First-principles data

compound; symmetry; functional; result
NpOs2; Fd-3m; the Hubbard-I limit (on PBEsol, with multiplets scaled as the lanthanides' are); "f ion's valence in the Hubbard-I limit 4; energy to bring an electron from the filled bands into the f shell, in the Hubbard-I limit 0.1 eV"
CsHoS2; P6_3/mmc; the Hubbard-I limit (on PBEsol, with multiplets scaled to measurement); "f ion's valence in the Hubbard-I limit 3; energy to bring an electron from the filled bands into the f shell, in the Hubbard-I limit 4.2 eV"
U4CN3; Pm-3m; the Hubbard-I limit (on PBEsol, with multiplets scaled as the lanthanides' are); "f ion's valence in the Hubbard-I limit 4; energy to bring an electron from the filled bands into the f shell, in the Hubbard-I limit 0.9 eV"
YbHfO3; Pnma; the Hubbard-I limit (on PBEsol, with multiplets scaled to measurement); f ion's valence in the Hubbard-I limit 2
NdMg2Pt3In3; Amm2; the Hubbard-I limit (on PBEsol, with multiplets scaled to measurement); "f ion's valence in the Hubbard-I limit 3; energy to bring an electron from the filled bands into the f shell, in the Hubbard-I limit 2.3 eV"
SmHg2Ga2; I4/mmm; the Hubbard-I limit (on PBEsol, with multiplets scaled to measurement); "f ion's valence in the Hubbard-I limit 3; energy to bring an electron from the filled bands into the f shell, in the Hubbard-I limit 0.5 eV"
Yb2Ni7; R-3m; the Hubbard-I limit (on PBEsol, with multiplets scaled to measurement); "f ion's valence in the Hubbard-I limit 3; energy to bring an electron from the filled bands into the f shell, in the Hubbard-I limit 0.9 eV"
Cs2CeI6; Fm-3m; the Hubbard-I limit (on PBEsol, with multiplets scaled to measurement); "f ion's valence in the Hubbard-I limit 3; energy to bring an electron from the filled bands into the f shell, in the Hubbard-I limit 4.9 eV"
Ba3Tm2O6; R-3c; the Hubbard-I limit (on PBEsol, with multiplets scaled to measurement); "f ion's valence in the Hubbard-I limit 3; energy to bring an electron from the filled bands into the f shell, in the Hubbard-I limit 5.1 eV"
U2Ni3Si6; Cmmm; the Hubbard-I limit (on PBEsol, with multiplets scaled as the lanthanides' are); "f ion's valence in the Hubbard-I limit 4; energy to bring an electron from the filled bands into the f shell, in the Hubbard-I limit 0.3 eV"
Rb2NaGdCl6; P2_1/c; the Hubbard-I limit (on PBEsol, with multiplets scaled to measurement); "f ion's valence in the Hubbard-I limit 3; energy to bring an electron from the filled bands into the f shell, in the Hubbard-I limit 7.2 eV"
Li7Pr2C; P2/m; the Hubbard-I limit (on PBEsol, with multiplets scaled to measurement); "f ion's valence in the Hubbard-I limit 3; energy to bring an electron from the filled bands into the f shell, in the Hubbard-I limit 2.7 eV"
Eu3(AsO4)2; R-3m; the Hubbard-I limit (on PBEsol, with multiplets scaled to measurement); f ion's valence in the Hubbard-I limit 2
EuSi(PO4)2; P-3; the Hubbard-I limit (on PBEsol, with multiplets scaled to measurement); f ion's valence in the Hubbard-I limit 2
PbFCl-type EuOCl; P4/nmm; the Hubbard-I limit (on PBEsol, with multiplets scaled to measurement); "f ion's valence in the Hubbard-I limit 3; energy to bring an electron from the filled bands into the f shell, in the Hubbard-I limit 3.1 eV"
KGd4O2N3; R-3m; the Hubbard-I limit (on PBEsol, with multiplets scaled to measurement); "f ion's valence in the Hubbard-I limit 3; energy to bring an electron from the filled bands into the f shell, in the Hubbard-I limit 7.2 eV"